PET-OMAD-S (machine-learned potential) predicts that BaSr₃N₂Br₂ (space group Pm) has a volume per atom of 25.0 Å^3/atom.
LDA gives Al₂PAs (space group R3m) a volume per atom of 21.2 Å^3/atom.
PBEsol predicts that hexagonal LaCl₃ (space group P6₃/m) (-3% equibiaxial strain in (0001)) has a volume per atom of 24.9 Å^3/atom.
PET-OMat-S (machine-learned potential) gives RhCuAg₂ (space group P4/mmm) a volume per atom of 15.3 Å^3/atom.
rVV10 predicts that fcc Re has a volume per atom of 15.4 Å^3/atom. Measurements on Re (P63/mmc) find a volume of 14.71 Å³/atom (diffraction).
PET-MAD-S 1.6 (machine-learned potential) predicts that HfSiC₂ (space group P-4m2) (+2% equibiaxial strain in (001)) has a volume per atom of 13.0 Å^3/atom.
PET-OMat-S (machine-learned potential) predicts that AlBP₂ (space group P-4m2) (-2.25% equibiaxial strain in (110)) has a volume per atom of 15.6 Å^3/atom.
LDA gives Ti₂Ga (space group P6₃/mmc) a volume per atom of 15.0 Å^3/atom. As measured, it has a volume of 16.15 Å³/atom (diffraction).
PBEsol gives AlB2-type VB₂ a volume per atom of 7.7 Å^3/atom. In the lab, it shows a volume of 7.82 Å³/atom (diffraction).
PBEsol predicts that In4P3Sb (space group P-43m) has a volume per atom of 27.6 Å^3/atom.
PBEsol predicts that zinc-blende GaP (space group F-43m) has a volume per atom of 20.1 Å^3/atom. In experiments on it, the volume is 20.24 Å³/atom (diffraction).
PBEsol gives A15 Mo₃Os a volume per atom of 15.1 Å^3/atom. In experiments on it, the volume is 15.33 Å³/atom (diffraction).
PBEsol gives TiPtAl₂ (space group P3m1) a volume per atom of 15.5 Å^3/atom.
MEAM (force field) predicts that MoPt (space group Pmma) (+2.25% equibiaxial strain in (010)) has a volume per atom of 15.2 Å^3/atom.
PET-MAD-S 1.6 (machine-learned potential) gives AlB2-type TiB₂ (-1.5% equibiaxial strain in (0001)) a volume per atom of 8.3 Å^3/atom. Experimentally, unstrained TiB2 (P6/mmm) has a volume of 8.55 Å³/atom (diffraction).
r²SCAN gives GaAlP2 (space group P-4m2) (-2% biaxial strain in the (001) plane) a volume per atom of 19.9 Å^3/atom.
PBE predicts that B2NAs (space group P-4m2) (-1% biaxial strain in the (100) plane) has a volume per atom of 9.5 Å^3/atom.
PBEsol predicts that calcite-type MgCO₃ (+1% equibiaxial strain in (0001)) has a volume per atom of 9.4 Å^3/atom. Experimentally, unstrained MgCO3 (R-3c) has a volume of 9.32 Å³/atom (diffraction).
PBE predicts that rock-salt RbI (space group Fm-3m) has a volume per atom of 52.6 Å^3/atom. Experimentally, RbI (Fm-3m) has a volume of 49.21 Å³/atom (diffraction).
PET-MAD-S 1.6 (machine-learned potential) predicts that otavite (CdCO₃) (space group R-3c) has a volume per atom of 11.5 Å^3/atom. When it is measured, the volume is 11.39 Å³/atom (diffraction).
PET-OMAD-S (machine-learned potential) predicts that LuIn3 (space group Pm-3m) has a volume per atom of 23.2 Å^3/atom. Experiment gives it a volume of 23.59 Å³/atom (diffraction).
PET-OMAD-S (machine-learned potential) gives rock-salt AgCl (6 GPa) a volume per atom of 18.5 Å^3/atom. Experimentally, AgCl (Fm-3m) at ambient pressure has a volume of 21.33 Å³/atom (diffraction).
PBE predicts that Cu (space group Fm-3m) (-1.5% equibiaxial strain in (001)) has a volume per atom of 11.9 Å^3/atom. Experimentally, unstrained Cu (Fm-3m) has a volume of 11.81 Å³/atom (diffraction).
MS2 gives Rb₂PtC₂ (space group P-3m1) a volume per atom of 26.4 Å^3/atom. In experiments on it, the volume is 26.08 Å³/atom (diffraction).